DFT results

At the MACE-MPA-0 (machine-learned potential) level, TaNiSi2 [P4/mmm] (remark: without LO-TO splitting) shows a highest zone-center phonon frequency of 308 cm⁻¹. According to PBE, CoPt [Pm3̄m, cubic] (remark: without LO-TO splitting) has a highest zone-center phonon frequency of 195 cm⁻¹. At the PBE level, Al₃PAsSb [P3m1, trigonal] (remark: without LO-TO splitting) shows a highest zone-center phonon frequency of 416 cm⁻¹. At the PBEsol level, MoZrCN [P4/mmm, tetragonal] (remark: without LO-TO splitting) shows a highest zone-center phonon frequency of 581 cm⁻¹. At the rigid-ion Morse (force field) level, CaZn5O6 [P31m] (remark: without LO-TO splitting) shows a highest zone-center phonon frequency of 689 cm⁻¹. When YTaO4 (P2/c) is measured, the highest zone-centre phonon is 818 cm⁻¹ (M' (modified monoclinic), powder, Raman-active modes only, Raman spectroscopy). According to CHGNet 0.3.0 (machine-learned potential), M'-YTaO₄ (remark: without LO-TO splitting) has a highest zone-center phonon frequency of 797 cm⁻¹. Experiment gives Si0.5Ge0.5 (diamond-type random alloy, Fd-3m) a highest zone-centre phonon of 490 cm⁻¹ (film, 300 K, Raman scattering). According to LAK, SiGe [R3̄m, rhombohedral] (remark: without LO-TO splitting) has a highest zone-center phonon frequency of 486 cm⁻¹. According to PBEsol, Cr₃Ge₂ [P6̄m2, hexagonal] (remark: without LO-TO splitting) has a highest zone-center phonon frequency of 386 cm⁻¹. According to MACE-MPA-0 (machine-learned potential), Co₂ZrPt₂ [I4/mmm, tetragonal] (remark: without LO-TO splitting) has a highest zone-center phonon frequency of 186 cm⁻¹. At the GFN1-xTB (tight binding) level, NiTi₂S₂Se₂ [Cm, monoclinic] (remark: doubtful: it relaxed to a cell whose proportions differ from the given one's by over 8%; without LO-TO splitting) shows a highest zone-center phonon frequency of 288 cm⁻¹. According to PBEsol, wurtzite AlP [P63mc] (+1% biaxial strain in the (0001) plane) (remark: without LO-TO splitting) has a highest zone-center phonon frequency of 425 cm⁻¹. At the LDA level, HfZr₃O₈ [C222, orthorhombic] (+3% biaxial strain in the (100) plane) (remark: without LO-TO splitting) shows a highest zone-center phonon frequency of 793 cm⁻¹. At the PET-OMat-S+D3(BJ) (machine-learned potential) level, Al2PAs [Pmn21] (remark: without LO-TO splitting) shows a highest zone-center phonon frequency of 435 cm⁻¹. According to PBE+D3(BJ), alpha-LiAlO2 [R-3m] (remark: without LO-TO splitting) has a highest zone-center phonon frequency of 719 cm⁻¹. According to SevenNet-l3i5 (machine-learned potential), TiAg [P4/nmm, tetragonal] (on the lattice of TiCu) (remark: without LO-TO splitting) has a highest zone-center phonon frequency of 300 cm⁻¹. At the SevenNet-l3i5 (machine-learned potential) level, AgCu₂Ge [Pm, monoclinic] (remark: without LO-TO splitting) shows a highest zone-center phonon frequency of 206 cm⁻¹. Measurements on unstrained NbP (non-centrosymmetric body-centred tetragonal (NbAs type), I41md) find a highest zone-centre phonon of 389.2 cm⁻¹ (single crystal, 300 K, polarized micro-Raman). At the optB88-vdW level, NbP [P6̄m2, hexagonal] (-2.25% biaxial strain in the (10-10) plane, other dimensions held) (remark: without LO-TO splitting) shows a highest zone-center phonon frequency of 388 cm⁻¹. Experiment gives unstrained BaTiO3 (Amm2) a highest zone-centre phonon of 532 cm⁻¹ (Raman scattering). According to PET-OMat-S (machine-learned potential), orthorhombic BaTiO₃ (+3% uniaxial strain along [010], other dimensions held) (remark: without LO-TO splitting) has a highest zone-center phonon frequency of 566 cm⁻¹. In experiments on GaAs (F-43m), the highest zone-centre phonon is 269.1 cm⁻¹ (polycrystal, 295 K, micro-Raman). At the GFN1-xTB (tight binding) level, GaAs (remark: without LO-TO splitting) shows a highest zone-center phonon frequency of 213 cm⁻¹. According to r2SCAN, Cd₂AuAg [Fm3̄m, cubic] (remark: without LO-TO splitting) has a highest zone-center phonon frequency of 123 cm⁻¹. According to SevenNet-0 (machine-learned potential), Cs₂IBr [Fm3̄m, cubic] (remark: without LO-TO splitting) has a highest zone-center phonon frequency of 51 cm⁻¹. According to rigid-ion Morse (force field), BaSrTi₂O₆ [P4/mmm, tetragonal] (-1.5% uniaxial strain along [001]) (remark: without LO-TO splitting) has a highest zone-center phonon frequency of 709 cm⁻¹. According to PBE+D3(BJ), Al₂TeSe [R3m, rhombohedral] (remark: without LO-TO splitting) has a highest zone-center phonon frequency of 447 cm⁻¹. At the PET-MAD-S 1.6 (machine-learned potential) level, HfSi₅N₈ [I4̄, tetragonal] (remark: without LO-TO splitting) shows a highest zone-center phonon frequency of 986 cm⁻¹. According to PBE, an atomically thin sheet of GaTe (remark: without LO-TO splitting) has a highest zone-center phonon frequency of 270 cm⁻¹. At the LDA level, TiSiO4 [P-6m2] (remark: without LO-TO splitting) shows a highest zone-center phonon frequency of 1205 cm⁻¹. According to PBEsol, Ru4GeSi3 [R3] (+3.6% biaxial strain in the (11-20) plane, other dimensions held) (remark: without LO-TO splitting) has a highest zone-center phonon frequency of 414 cm⁻¹. According to PBEsol, InAlPAs [P3m1, trigonal] (on the lattice of InGaPAs) (remark: without LO-TO splitting) has a highest zone-center phonon frequency of 408 cm⁻¹. At the AM05 level, a sheet of GaSe (+1.2% biaxial strain in its plane) (remark: without LO-TO splitting) shows a highest zone-center phonon frequency of 299 cm⁻¹. According to PBEsol, ZrGe₂Si₃N₈ [Pm, monoclinic] (remark: without LO-TO splitting) has a highest zone-center phonon frequency of 1049 cm⁻¹. At the PET-OMat-S (machine-learned potential) level, TaNbN₂ [P6̄m2, hexagonal] (remark: without LO-TO splitting) shows a highest zone-center phonon frequency of 623 cm⁻¹. According to PBEsol, Sc₂InAlN₄ [C2/m, monoclinic] (+2.4% uniaxial strain along [100], other dimensions held) (remark: without LO-TO splitting) has a highest zone-center phonon frequency of 631 cm⁻¹.